* TiMoC₂ (space group No. 141): r²SCAN rigidity modulus 207 GPa, elastic modulus (E) 508 GPa
* Sr₂Zr₇O₁₆ (space group No. 148): r²SCAN rigidity modulus 92 GPa, elastic modulus (E) 237 GPa
* Hf4Si3AsTe4 (space group P-42m): PBEsol rigidity modulus 41 GPa, elastic modulus (E) 97 GPa
* monoclinic gallium sesquisulfide (space group No. 9): r2SCAN+rVV10 rigidity modulus 28 GPa, elastic modulus (E) 69 GPa
* dihafnium nitride (space group No. 164): r²SCAN rigidity modulus 112 GPa, elastic modulus (E) 280 GPa
* Mg₂GaSbN₄ (space group No. 121): r²SCAN rigidity modulus 74 GPa, elastic modulus (E) 189 GPa
* Y₂Au₂In (space group No. 127): r²SCAN rigidity modulus 35 GPa, elastic modulus (E) 92 GPa
* copper(II) oxide (space group No. 2): r2SCAN+U rigidity modulus 51 GPa, elastic modulus (E) 135 GPa; vs lab value: CuO (C2/c): shear modulus 47 GPa (polycrystal, measured elastic data extrapolated to full density), Young's modulus 125 GPa (polycrystal, measured elastic data extrapolated to full density)
* Sc₇Ti₄N₁₂ (space group No. 2): PBEsol rigidity modulus 157 GPa, elastic modulus (E) 378 GPa
* LiCu₂TaTe₄ (space group No. 111): r2SCAN+rVV10 rigidity modulus 13 GPa, elastic modulus (E) 32 GPa
* Rb₂HgZn₂GeTe₆ (space group No. 15): r2SCAN+rVV10 rigidity modulus 7 GPa, elastic modulus (E) 19 GPa
* Mn₃Bi₂Sb (space group No. 194): r²SCAN rigidity modulus 28 GPa, elastic modulus (E) 70 GPa
* Cs₂Cd₃SnSe₆ (space group No. 15): r2SCAN+rVV10 rigidity modulus 10 GPa, elastic modulus (E) 26 GPa
* LaYTi₂O₅S₂ (space group No. 107): r²SCAN rigidity modulus 63 GPa, elastic modulus (E) 162 GPa
* CuCrO2 (space group P63/mmc): r2SCAN+U rigidity modulus 57 GPa, elastic modulus (E) 155 GPa
* InPb2Bi (space group P4/mmm): r2SCAN+rVV10 rigidity modulus 9 GPa, elastic modulus (E) 26 GPa
* Pb₂Hf₇O₁₆ (space group No. 148): r²SCAN rigidity modulus 85 GPa, elastic modulus (E) 223 GPa
* AgAlSi₂As₄ (space group No. 121): r²SCAN rigidity modulus 39 GPa, elastic modulus (E) 99 GPa
* Na3AgCu4O8 (space group C2/m): r2SCAN+U rigidity modulus 30 GPa, elastic modulus (E) 79 GPa
* Li₂Ir (space group No. 191): r2SCAN+rVV10 rigidity modulus 41 GPa, elastic modulus (E) 107 GPa
* InNb₃Te₂I₆ (space group No. 156): r2SCAN+rVV10 rigidity modulus 12 GPa, elastic modulus (E) 29 GPa
* HfTi2N3 (space group Immm): r²SCAN rigidity modulus 179 GPa, elastic modulus (E) 442 GPa
* L12 Ni₃Pd: r²SCAN rigidity modulus 80 GPa, elastic modulus (E) 211 GPa
* Ta₂V₄O₉ (space group No. 167): r2SCAN+U rigidity modulus 101 GPa, elastic modulus (E) 259 GPa